CaMg₃Cu₃ (P6₃/m), (0001)-oriented surface, 6.3 Å film by SG4 → electronic density of states near the Fermi level (within about 0.2 eV) 0.523 states/eV per atom
AlNbO₄ (P2/c), (001)-oriented surface, 7.3 Å film by HSE03 → electron affinity (EA) 3.49 eV
Zr₂CoNi (P2₁/m), (010)-oriented surface, 4.0 Å film by DFT-HSE06 → electronic density of states near the Fermi level (within about 0.2 eV) 0.760 states/eV per atom
Ba₂VO₄ (Fmmm) by v2-sregTM (remark: doubtful: the result may owe much to the strain of another method's geometry) → net magnetic moment μ 0.14 μB/atom
EuI₂ (Pnma), (100)-oriented surface, 12.1 Å film by HISS → net magnetic moment μ 2.33 μB/atom
Ba₂IrO₄ (I4/mmm), carbon dopant on an oxygen site (next to 1 Ir), 1 in 20 by DFT-PBEsol → substitution energy E_sub 5.84 eV
BaAuGa2 (Cmcm), (001) surface, 14.4 Å film by r2SCAN+SOC → electronic density of states near the Fermi level (within about 0.2 eV) 0.514 states/eV per atom
Ni₂PtF₈, (001) film, about 8 Å thick (on the ordered crystal's own axes), with Cl for the outermost F by DFT-PBEsol → electron affinity (EA) 6.09 eV
Mn₂B (Fddd) by PET-OMat-S (machine-learned potential) → volume 8.8 A^3/atom [measured: Mn2B (I4/mcm): volume = 9.29 Å³/atom (diffraction)]
ordered Sn₀.₃₁₂₅Ge₀.₅₆₂₅Si₀.₁₂₅ (Cm), neutral tin antisite on the germanium site (site 7 of 9), 48-atom cell by HSE03 → electronic density of states near the Fermi level (within about 0.4 eV) 0.060 states/eV per atom
monoclinic Rb₂KYF₆, neutral vacant yttrium site, 40-atom cell by B3LYP → theoretical width of the largest electronic gap close to EF 4.131 eV, theoretical energy separation between the highest filled and lowest empty states 1.003 eV, net magnetic moment of the simulation cell (spin only) 3 Bohr magnetons, max. atomic spin moment ms 0.494 Bohr magnetons
Na₂H₄BO₄Cl (P4/nmm), iodine dopant on a chlorine site, 1 in 4 by DFT-r2SCAN (remark: doubtful) → average bond length at the dopant site (4 nearest neighbors) 2.446 Å
HfCoGe2 (P4/nmm), W substituting for Hf, 1 in 8 by DFT-r2SCAN → substitution energy E_sub 2.58 eV
LiTl₂GaF₆ (P-3m1) by DFT-HSE06 → theoretical width of the largest electronic gap close to EF 6.063 eV, theoretical energy separation between the highest filled and lowest empty states 6.063 eV
Mn₃Cr₄Fe₃CoSi₅ (R3m) by MACE-MPA-0 (machine-learned potential) → ΔEf -0.32 eV atom⁻¹
WMo2Se3Te3, neutral Te-on-Se antisite (next to 3 Mo) in a sheet, 27-atom cell, from the pure elements by DFT-HSE06 → formation energy 0.62 eV
kesterite Cu₂ZnSnSe₄, lutetium dopant on a tin site, 1 in 4 by DFT-r2SCAN → cell length a 5.685 Å, cell length c 11.49 Å, average bond length at the dopant site (4 nearest neighbors) 2.658 Å, relative change in mean atomic volume 0.485 %
Y3Ni2AuIn3 (P-62m) by DFT-PBEsol → ΔEf -0.60 eV atom⁻¹
InGa₂BAs₄ (R3m), (11-20)-oriented surface, 9.8 Å film by DFT-r2SCAN → ⟨dNN⟩ 2.312 Å, slab thickness between the outermost nuclei 8.807 Å, shortest interatomic distance 2.032 Å
β-Nb₂C (P-31m), lanthanum dopant on a niobium site, 1 in 18 by r2SCAN+SOC → substitution energy E_sub 3.57 eV
GeS₂ (P4₂/nmc), tellurium dopant on a sulfur site, 1 in 16 by r2SCAN+D3(BJ) → substitution energy E_sub 1.02 eV
stannite Cu2CdSiTe4 (I-42m), Co substituting for Cd, 1 in 4 by DFT-HSE06 → substitution energy E_sub 0.33 eV
Ti2GaC (R-3m) by r2SCAN+SOC → electronic density of states near the Fermi level (within about 0.2 eV) 0.314 states/eV per atom, average electron speed at the Fermi level 4.696 10⁵ m/s
Ti₄C₃Bi (P6₃/mmc), nitrogen dopant on a carbon site (site 1 of 2), 4.17% N by DFT-PBEsol → electronic density of states near the Fermi level (within about 0.4 eV) 0.478 states/eV per atom
ordered Mg₀.₈Zn₀.₂In (P-1) by DFT-r2SCAN → electronic density of states near the Fermi level (within about 0.4 eV) 0.360 states/eV per atom
W2RuPt (I4/mmm), (100) surface, 7.8 Å film by DFT-HSE06 (remark: doubtful) → electronic density of states near the Fermi level (within about 0.2 eV) 0.634 states/eV per atom
Nb₃Mn₈Ir (P3m1) by DFT-PBEsol → electronic density of states near the Fermi level (within about 0.4 eV) 1.239 states/eV per atom
ordered NbW₂.₅Mo₂.₅ (C2/m), rhenium dopant on a tungsten site (next to 3 Mo, 2 Nb and 3 W), 20% Re by DFT-r2SCAN → electronic density of states near the Fermi level (within about 0.4 eV) 0.469 states/eV per atom
Li₂MnF₅ (C2/c), neutral vacant fluorine site (next to 2 Li and 2 Mn), 32-atom cell, from the pure elements by DFT-HSE06 (remark: doubtful: it includes the strain energy of another functional's geometry) → formation energy 4.24 eV
W5MoIr5Cu (Pm) by optB86b-vdW → electronic density of states near the Fermi level (within about 0.4 eV) 0.604 states/eV per atom
B2 NpTe, (110)-oriented surface, 7.8 Å film by HSEsol → theoretical band gap 0.00 eV
Fe₁₅Si (Pm-3m), neutral silicon antisite on the iron site (site 1 of 4), 32-atom cell by r2SCAN+rVV10 → electronic density of states near the Fermi level (within about 0.4 eV) 0.522 states/eV per atom, spin polarisation near the Fermi level -30.70 %, net magnetic moment of the simulation cell (spin only) 74.27 Bohr magnetons, max. atomic spin moment ms 2.771 Bohr magnetons